Computed values

When scheelite YLiF4 is calculated with RPBE, the isotropic shear modulus is 30.8 GPa, the aggregate Young's modulus is 80.4 GPa, the isotropic Poisson's ratio is 0.306, the c11 is 109 GPa, the c12 is 42.3 GPa and the c13 is 47.9 GPa. Measurements on it find a shear modulus of 32 GPa, a Young's modulus of 75 GPa, a Poisson's ratio of 0.33 (tetragonal), a C11 of 121 GPa (ultrasonic), a C12 of 60.9 GPa (single crystal) and a C13 of 52.6 GPa (single crystal).

We ran vdW-DF3-opt2 on zinc-blende BP (F-43m) and found that its isotropic shear modulus is 162 GPa, its aggregate Young's modulus is 367 GPa, its isotropic Poisson's ratio is 0.129, its c11 is 342 GPa, its c12 is 76.7 GPa and its c13 is 76.7 GPa. Experiment gives it a shear modulus of 136 GPa, a Young's modulus of 324 GPa, a Poisson's ratio of 0.19, a C11 of 354 GPa (single crystal, picosecond interferometry at room temperature) and a C12 of 83 GPa (single crystal, picosecond interferometry at room temperature).

When hP12-WB2 (P63/mmc) is calculated with RPBE, the isotropic shear modulus is 217 GPa, the aggregate Young's modulus is 528 GPa, the isotropic Poisson's ratio is 0.218, the c11 is 575 GPa, the c12 is 143 GPa and the c13 is 182 GPa.

When hauerite (MnS2) (Pa-3) is calculated with vdW-DF-cx, the isotropic shear modulus is 108 GPa, the aggregate Young's modulus is 263 GPa, the isotropic Poisson's ratio is 0.218, the c11 is 374 GPa, the c12 is 45.8 GPa and the c13 is 45.8 GPa.

We ran r²SCANh on fluorite CdF2 (Fm-3m) and found that its isotropic shear modulus is 35.6 GPa, its aggregate Young's modulus is 96.7 GPa, its isotropic Poisson's ratio is 0.360, its c11 is 195 GPa, its c12 is 75.2 GPa and its c13 is 75.2 GPa. In the lab, it shows a shear modulus of 33 GPa, a Poisson's ratio of 0.36 (fluorite, 295 K, Hill average of single-crystal constants, ultrasonic pulse), a C11 of 184 GPa (cubic) and a C12 of 67 GPa (cubic).

We ran LAK on rock-salt RbCl and found that its isotropic shear modulus is 9.53 GPa, its aggregate Young's modulus is 24.8 GPa, its isotropic Poisson's ratio is 0.301, its c11 is 51.2 GPa, its c12 is 5.6 GPa and its c13 is 5.6 GPa. Measurements on it find a shear modulus of 7.64 GPa (rock salt, 300 K, Hill average of single-crystal elastic constants, ultrasonic pulse), a Young's modulus of 21 GPa (cubic, polycrystal, 293 K), a Poisson's ratio of 0.3 (polycrystal, 298 K), a C11 of 36.1 GPa (cubic, 298 K) and a C12 of 6 GPa (rocksalt).

We ran r²SCAN+D4 on PbFCl-type BaClF and found that its isotropic shear modulus is 21.3 GPa, its aggregate Young's modulus is 55.7 GPa, its isotropic Poisson's ratio is 0.306, its c11 is 78.7 GPa, its c12 is 27.0 GPa and its c13 is 38.2 GPa. Experimentally, BaClF (P4/nmm) has a C11 of 71.9 GPa (sound velocities), a C12 of 28.2 GPa (sound velocities) and a C13 of 31.9 GPa (sound velocities).

When cubic YB6 (Pm-3m) is calculated with r²SCAN+D3, the isotropic shear modulus is 88.0 GPa, the aggregate Young's modulus is 228 GPa, the isotropic Poisson's ratio is 0.292, the c11 is 492 GPa, the c12 is 28.2 GPa and the c13 is 28.2 GPa. Experiment gives it a Young's modulus of 383 GPa.